r2SCAN+SOC run on TiRhAl4 (Cmmm) finished: DOS near E_F (about ±0.2 eV) = 0.639 states/eV per atom
HSEsol run on TaTiN2 (Cmc21), at the lattice parameters of TaWN2 finished: DOS near E_F (about ±0.2 eV) = 0.474 states/eV per atom
LDA run on ZnSiAs2 (zinc silicon arsenide) (R3m) finished: DOS near E_F (about ±0.2 eV) = 0.153 states/eV per atom, Fermi-surface average of v_F = 4.366 10⁵ m/s
r2SCAN run on IrNiIn4 (P4/mmm), on the lattice of IrNiSn4 finished: DOS near E_F (about ±0.2 eV) = 0.455 states/eV per atom
r2SCAN run on A15 V3Ga (Pm-3n), +1.8% shear strain between [110] and [001] finished: DOS near E_F (about ±0.2 eV) = 1.683 states/eV per atom, strain energy E_s = 0.274 meV per atom, shear stress σ_s = 0.325 GPa
HISS+SOC run on Ca2Cu3Sn (R-3m) finished: DOS near E_F (about ±0.2 eV) = 0.346 states/eV per atom
r2SCAN+D3(BJ) run on A15 Mo3Sn (Pm-3n) finished: DOS near E_F (about ±0.2 eV) = 0.558 states/eV per atom
LDA run on Sc2CuAg (P4/mmm) (remark: doubtful) finished: DOS near E_F (about ±0.2 eV) = 0.782 states/eV per atom, Fermi-surface average of v_F = 3.528 10⁵ m/s
r2SCAN run on HfTiNS (R3m) finished: DOS near E_F (about ±0.2 eV) = 0.619 states/eV per atom, Fermi-surface average of v_F = 4.051 10⁵ m/s, ħω_p (directional average) = 4.950 eV, Drude ħω_p (ab-plane component) = 4.868 eV, Drude ħω_p (c-axis component) = 5.111 eV, bulk resistivity × MFP, directional mean = 9.537 10⁻¹⁶ Ω m²
SG4 run on Mg3Hf4Zr2 (P-1), at 2 GPa finished: DOS near E_F (about ±0.2 eV) = 0.578 states/eV per atom
AM05 run on D019 Fe3Sn (P63/mmc) finished: DOS near E_F (about ±0.2 eV) = 0.670 states/eV per atom, spin polarisation of the electronic states near the Fermi level = -13.52 %, max. atomic spin moment m_s = 2.205 Bohr magnetons; vs measured: ordered moment = 2.27 μB (single crystal, for Fe, 2 K, SQUID saturation magnetisation per Fe)
r2SCAN+rVV10 run on VP4 (vanadium tetraphosphide) (C2/c) finished: DOS near E_F (about ±0.2 eV) = 0.451 states/eV per atom
r2SCAN run on Hf4N (Pm-3m) finished: DOS near E_F (about ±0.2 eV) = 0.823 states/eV per atom, shear modulus (VRH average) = 87.38 GPa, modulus of elasticity (Hill average) = 220.8 GPa, c11 = 245.4 GPa, c12 = 110.7 GPa, c44 = 104.0 GPa
PBEsol run on HfTaNi4Si4 (Cmmm), at 5 GPa finished: DOS near E_F (about ±0.2 eV) = 0.547 states/eV per atom
LAK run on K2AgAuTe2 (P-6m2) finished: DOS near E_F (about ±0.2 eV) = 0.032 states/eV per atom
HISS run on C49 zirconium disilicide, (001) plane strained biaxially by -3% finished: DOS near E_F (about ±0.2 eV) = 0.156 states/eV per atom, strain energy E_s = 27.66 meV per atom, mean biaxial stress (tension positive) = -9.344 GPa